Computed values

DFT (PBEsol) predicts that diamond-cubic Ge in Fd-3m has a mean atomic volume of 23.0 A^3/atom. Experimentally, it has a volume of 22.64 Å³/atom (298 K, diffraction).
MACE-MPA-0 (machine-learned potential) predicts that ordered Cd₀.₅Zn₀.₅Se in R3m has a mean atomic volume of 26.8 A^3/atom.
DFT (PBEsol) gives Li₃NbTe₂S₂ in Cmm2 a mean atomic volume of 30.7 A^3/atom.
PET-OMat-S (machine-learned potential) predicts that TiV₃O₈ in P2/m has a mean atomic volume of 10.4 A^3/atom.
PET-MAD-S 1.6 (machine-learned potential) predicts that TaPtAl2 in Pmc21 has a mean atomic volume of 15.8 A^3/atom.
TPSS predicts that ordered Mg₀.₂Cd₀.₈Se in Cm has a mean atomic volume of 29.1 A^3/atom.
MACE-MPA-0 (machine-learned potential) predicts that ordered FeGe₀.₅Si₀.₅ in P2₁ has a mean atomic volume of 11.7 A^3/atom.
PET-MAD-S 1.6 (machine-learned potential) predicts that AlInN2 in P3m1 has a mean atomic volume of 12.9 A^3/atom.
DFT (PBE) gives ScGaO₃ in R3c a mean atomic volume of 11.0 A^3/atom.
rVV10 predicts that Ge2SbInS5 in P3m1 has a mean atomic volume of 22.7 A^3/atom.
r2SCAN+rVV10 gives rhombohedral CrCl3 in R-3 a mean atomic volume of 21.9 A^3/atom. In the lab, CrCl3 (P3212) shows a volume of 22.60 Å³/atom (diffraction).
DFT (PBE) gives TiMo in Cmmm a mean atomic volume of 15.9 A^3/atom.
r2SCAN meta-GGA predicts that Hf₃ZrNb₄N₈ in P6̄m2 has a mean atomic volume of 11.2 A^3/atom.
PET-MAD-S 1.6+D3(BJ) (machine-learned potential) predicts that ordered CdTe₀.₂₅Se₀.₇₅ in P4̄3m has a mean atomic volume of 29.9 A^3/atom.
DFT (PBE) gives Sn₂TiSiO₈ in Pm a mean atomic volume of 11.0 A^3/atom.
MACE-MPA-0 (machine-learned potential) predicts that Hf4Sn2SiGeO16 in P-4m2 has a mean atomic volume of 12.5 A^3/atom.
PET-OMat-S (machine-learned potential) gives Sr₃AsBr₃ in Pm3̄m a mean atomic volume of 35.6 A^3/atom.
DFT (PBEsol) predicts that ordered MgTe₀.₅Se₀.₅ in P4̄m2 has a mean atomic volume of 29.6 A^3/atom.
r2SCAN meta-GGA gives La4Ag8MgIn3 in Pm-3m a mean atomic volume of 23.4 A^3/atom.
SevenNet-l3i5 (machine-learned potential) gives ordered GaAs₀.₂₅P₀.₇₅ in P4̄3m a mean atomic volume of 21.4 A^3/atom.
PBE+D3(BJ) predicts that Bi₂InSbTe₃Se₃ in Cm has a mean atomic volume of 29.8 A^3/atom.
PET-OMAD-S (machine-learned potential) gives Na2Ag3Cl5 in C2/m a mean atomic volume of 20.8 A^3/atom.
r2SCAN meta-GGA predicts that Sn₂SiGeO₈ in Pmmm has a mean atomic volume of 10.4 A^3/atom.
PET-OMAD-S+D3(BJ) (machine-learned potential) predicts that Sb₂SeTe₂ in R3m has a mean atomic volume of 27.8 A^3/atom. Experiment gives Sb2SeTe2 (R-3m) a volume of 30.32 Å³/atom (302 K, diffraction).